rhombohedral SrThBr6 in R-3, fixed SrThCl6 cell by SG4 -> lowest zone-center optical phonon frequency (negative if imaginary) 31.84 cm-1
orthorhombic Mo3Co in Cmmm by r²SCAN -> ρ_calc 10.12 g cm⁻³, ⟨d_NN⟩ 2.531 Å, a-axis length 3.284 Å, lattice parameter b 4.182 Å, c lattice constant 8.285 Å, average distance from the Co site to its 14 nearest neighbors 2.741 Å
ilmenite-type MnGeO3 by r²SCAN -> highest spin moment of any atom 4.294 Bohr magnetons [expt.: ordered moment 4.6 μB (for Mn, 4.2 K, time-of-flight neutron powder diffraction)]
tetragonal NiCo2Pt in P4/mmm by HSE06 -> lowest zone-center optical phonon frequency (negative if imaginary) 148.3 cm-1
tetragonal Ag5Cu3 in P4/mmm, -0.75% [110] uniaxial strain by LDA -> D(E) averaged from about 0.2 eV below to about 0.2 eV above E_F 0.273 states/eV per atom
wurtzite BAs by HSE06 -> calculated lowest direct bandgap 2.984 eV [expt.: BAs (zinc blende, F-43m): smallest direct gap 4.12 eV (300 K, spectroscopic ellipsometry)]
hexagonal MnSi2 in P6422 by PET-OMat-S (machine-learned potential) -> volume per atom 11.7 A^3/atom
tetragonal ScPt6Cu in P4/mmm by PBEsol -> C33 336.6 GPa, C44 122.4 GPa, Hill-averaged Poisson ratio 0.323, aggregate compressional wave velocity V_P 4.545 km s⁻¹, v_t (polycrystal) 2.325 km s⁻¹, Debye temperature from elastic wave velocities 315.8 K
orthorhombic SnGe2SiO8 in Cmmm by r²SCAN -> conduction-band effective mass 0.28 m0
orthorhombic MgZn3Te2SSe in Amm2 by AK13 -> mean electronic dielectric constant ε_∞ 5.547, polarization-averaged long-wavelength refractive index 2.355
LiScTe2 in P-3m1 by MACE-MPA-0 (machine-learned potential) -> C44 19.68 GPa, Hill-averaged Poisson ratio 0.236, aggregate compressional wave velocity V_P 3.721 km s⁻¹, v_t (polycrystal) 2.188 km s⁻¹, Debye temperature from elastic wave velocities 243.8 K
V2W3CN4 in P3m1 by PET-OMat-S (machine-learned potential) -> C44 170.2 GPa, Hill-averaged Poisson ratio 0.249, aggregate compressional wave velocity V_P 7.155 km s⁻¹, v_t (polycrystal) 4.134 km s⁻¹, Debye temperature from elastic wave velocities 639.0 K